With r2SCAN, we obtain for NbW8 in I4/mmm a computed band-gap energy of 0.0 eV.
Calculations on LiSi31Y16 in Fmm2, no. 42 with r2SCAN yield a computed band-gap energy of 0.0 eV.
With r²SCANh, we obtain for As2Cu2Sr in I4/mmm, no. 139 a computed band-gap energy of 0.0 eV. Measurements on it find a band gap of 0 eV (a metal, no gap).
Calculations on Ag2PdP2O7 in C2/c with HSE06 yield a computed band-gap energy of 3.2 eV.